Formula; Space group; lab value; Method; Formation energy [eV/atom]
Bi2 H1 Na5; No. 38; -; r²SCAN; -0.37
CsKTeS2; Cmc21; -; r²SCAN+rVV10; -1.00
ZnSnO3 (zinc tin trioxide); No. 160; -; HSE; -1.42
Ca5Zr3F22; P21212; -; r²SCAN; -4.18
Lu2In3Sn3; R-3m; -; r²SCAN+rVV10; -0.39
ThSe2 (thorium(IV) selenide); No. 85; -; rev-vdW-DF2; -1.78
In1 Lu1 Rh2; No. 225; -; r²SCAN+rVV10; -0.89
B2 Be1 C2; No. 25; -; r²SCAN; 0.02
ZrTi3H4; Pmmm; -; r²SCAN; -0.41
AgAu3S2; R-3m; -; r²SCAN+rVV10; -0.06
Cd1 Ge1 O5 Si1; No. 4; -; HSE; -1.95
Ge1 Ni2 Sr1; No. 166; -; r²SCAN; -0.41
Ca1 N4 Si2 Sr1; No. 82; -; r²SCAN; -1.37
In1 Se2 Y1; No. 166; -; r²SCAN+rVV10; -1.50
LiReN2; R3m; -; r²SCAN; -0.66
Mg1 Na2 O2; No. 62; -; r²SCAN; -1.93
Mg3Pt; P63/mmc; Mg3Pt (P63cm): formation enthalpy -215.6 kJ/mol, or -0.5586 eV/atom (powder, 298 K, solution calorimetry); r²SCAN; -0.60
La1 Sc1 Si1; No. 139; -; r²SCAN+rVV10; -0.71
Ca4 Ga3 Te1; No. 63; -; GGA-PBE; -0.74
Ba3 La1 Sb1 Se3; No. 123; -; r²SCAN+rVV10; -2.14
H3 Li2 Pt2; No. 65; -; r²SCAN; -0.46
LuHBr; P4/nmm; -; r²SCAN+rVV10; -1.10
K2PdI2Br4; C2/m; -; r²SCAN+rVV10; -1.01
P2 Pd2 Tb1; No. 139; -; r²SCAN; -1.03